* willemite-II silicon nitride in No. 220: HSE06@PBE calculated smallest direct gap 5.748 eV [lab value: Si3N4 (cubic spinel, Fd-3m): band gap 4.8 eV (powder, soft X-ray absorption and emission spectroscopy)]